DFT results

According to optB86b-vdW, hexagonal LiBiPoI2 [P63mc] has a volume of 36.6 Å³ per atom. According to PBE, LaNiZn [Pnma] has a volume of 20.0 Å³ per atom. According to r²SCAN, tetragonal CdBeTe2 [I-42d] has a volume of 28.2 Å³ per atom. According to r²SCAN+U, monoclinic LiNiO2 [P21/c] has a volume of 8.4 Å³ per atom. At the r²SCAN level, LiPaO3 [R-3] shows a volume of 14.0 Å³ per atom. At the r²SCAN level, La2MoO6 [Ccce] shows a volume of 15.0 Å³ per atom. When La2MoO6 (I-42m) is measured, the volume is 14.85 Å³/atom (diffraction). At the r²SCAN level, orthorhombic LiAgSe [Fddd] shows a volume of 19.7 Å³ per atom. According to r²SCAN+D4, monoclinic CH2NCl5 [P21/m] has a volume of 19.7 Å³ per atom. At the r²SCAN level, LiNbO3 [P42/mnm] shows a volume of 19.2 Å³ per atom. In experiments on LiNbO3 (R3c), the volume is 10.62 Å³/atom (293 K, diffraction). According to r²SCAN+rVV10, tetragonal Pb2InBr5 [I4/mcm] has a volume of 30.6 Å³ per atom. At the r²SCAN level, orthorhombic K2NaAlAs2 [Ibam] shows a volume of 27.1 Å³ per atom. At the r²SCAN level, hexagonal NiRh2Sn2 [P-6m2] shows a volume of 16.7 Å³ per atom.